Simulation summary

| Compound | Symmetry | System | Method | Remark | Result | expt. |
|---|---|---|---|---|---|---|
| CaTiCo₁₀ | P6/mmm | (0001)-plane biaxial strain: -4.5%, cell clamped out of plane | PBE | doubtful | density of states N(E) averaged over approximately EF ± 0.4 eV 1.349 states/eV per atom; spin polarisation of the electronic states near the Fermi level -58.80 %; largest on-site spin moment 1.483 μ_B; energy difference ΔE with respect to the unstrained lattice 63.70 meV/atom; average in-plane stress (tensile positive) -19.33 GPa | - |
| Mg₂CdHgTe₄ | Cm | -0.75% isotropic strain within the (001) plane | PBEsol | - | computed minimum direct band gap 0.933 eV | - |
| In₂NBr | R3m | - | PET-OMAD-S+D3(BJ) (machine-learned potential) | - | formation enthalpy -0.11 eV atom⁻¹ | - |
| Fe5CoPtNi | P4/mmm | +1.6% uniaxial strain along [010] | PBE | - | computed band gap 0.00 eV | - |
| SrZn₂Sb₂ | P3̄m1 | ε_[112̄0] = -1.5%, uniaxial | r2SCAN | - | density of states N(E) averaged over approximately EF ± 0.2 eV 0.015 states/eV per atom; energy difference ΔE with respect to the unstrained lattice 1.447 meV/atom; uniaxial normal stress (compression negative) -1.304 GPa | - |
| WSO6 | P4mm | - | PBE | - | mean atomic volume 12.9 Å³ per atom | - |
| WMo₃Te₈ | Pm | +1% [010] uniaxial strain, lateral dimensions fixed | PBE+D3(BJ) | - | density of states N(E) averaged over approximately EF ± 0.4 eV 0.349 states/eV per atom; energy difference ΔE with respect to the unstrained lattice 0.869 meV/atom; uniaxial normal stress (compression negative) 1.298 GPa | - |
| matlockite-type BaFBr | - | ε_[110] = +2.4%, uniaxial | HSE06 | - | computed minimum direct band gap 6.095 eV | unstrained BaFBr (P4/nmm): optical gap = 7.6 eV (excitation spectrum threshold) |
| Ba₃SnO₄ | - | atomically thin sheet | PBE+rVV10L | - | computed band gap 0.68 eV | - |
| TiN | - | - | PBE | - | density of states N(E) averaged over approximately EF ± 0.2 eV 0.396 states/eV per atom; mean Fermi velocity ⟨vF⟩ 7.397 10⁵ m/s | - |
| Ag₂CuSn | Pmn2₁ | - | PBEsol | - | longest Sn bond length in the first coordination shell 2.972 angstrom | - |
| Mg₃HgSTe₃ | Pmm2 | +1% [100] uniaxial strain, lateral dimensions fixed | PBE | - | computed minimum direct band gap 1.159 eV | - |